Simulation summary

CoNi2H4 in P4/mmm, No. 123 by r²SCAN => V/N 6.5 A^3/atom
ordered Mg0.5Zn0.5F2 in Cmmm, No. 65 by r²SCAN => V/N 11.2 A^3/atom
spinel ZnRh2O4 by r²SCAN => V/N 11.1 A^3/atom; vs experimental value: volume = 11.12 Å³/atom (diffraction)
Ta6Nb4O7 in P4/mmm, No. 123 by GGA-PBEsol => V/N 13.1 A^3/atom
K4Tl8La4SeS11 in Pm, No. 6 by r2SCAN+rVV10 => V/N 31.4 A^3/atom
LaScTe6 in Pmmn, No. 59 by r2SCAN+rVV10 => V/N 30.2 A^3/atom
CaV4O10 in Pmm2, No. 25 by r2SCAN+U => V/N 13.0 A^3/atom
CaV4O11 in Cmcm, No. 63 by r²SCAN => V/N 14.5 A^3/atom
Rb11Bi5O12 in Cm, No. 8 by r2SCAN+rVV10 => V/N 23.9 A^3/atom
HfNb3V7Mo in R3m by r²SCAN => V/N 15.6 A^3/atom
InGeAsSe in R3m, No. 160 by HSE06+D3 => V/N 25.4 A^3/atom
K2CuVSe2S2 in Fdd2, No. 43 by r²SCAN => V/N 26.5 A^3/atom
FeGaRh2O6 in Pmmn, No. 59 by r2SCAN+U => V/N 10.7 A^3/atom
Li2FeF4 in I4/mmm, No. 139 by r2SCAN+U => V/N 10.3 A^3/atom
K4MgP14 in P1, No. 1 by r²SCAN => V/N 27.9 A^3/atom
InO in Pnnm by r²SCAN => V/N 17.5 A^3/atom
SbNOF8 in P1, No. 1, non-spin-polarized by r2SCAN+rVV10 => V/N 12.7 A^3/atom
KGeNbO5 in P21/c by r²SCAN => V/N 13.8 A^3/atom
CaCeAs2 in R-3m, No. 166 by r²SCAN => V/N 26.6 A^3/atom
Li15Mg9Pd11AgSn12 in P3m1, No. 156 by GGA-PBEsol => V/N 16.5 A^3/atom
InGa3O6 in Cm by HSE => V/N 11.4 A^3/atom
Be2Ga4Sn2SiO14 in P2_1, No. 4 by HSE => V/N 10.3 A^3/atom
Li6Zn13O16 in P-43n, No. 218 by r²SCAN => V/N 10.9 A^3/atom
InGa4N5 in I-4m2 by r²SCAN => V/N 12.2 A^3/atom
NaLi2Sn in Fm-3m, No. 225 by r²SCAN => V/N 20.5 A^3/atom
Sr18NiTi8O36 in Fmmm, No. 69 by r²SCAN => V/N 13.4 A^3/atom
In2Ga2SnTe4 in C2 by r2SCAN+rVV10 => V/N 33.2 A^3/atom
ZnGaGeN3 in C222_1, No. 20 by HSE => V/N 11.3 A^3/atom
LuBi3O6 in P1, No. 1 by r²SCAN => V/N 15.8 A^3/atom
Fe9Ga2Ge3Te8 in P-6m2, No. 187 by r²SCAN => V/N 22.4 A^3/atom
InTaO3F2 in Pmma, No. 51 by HSE => V/N 13.7 A^3/atom
KCo2Te2 in Cmmm by r²SCAN => V/N 25.3 A^3/atom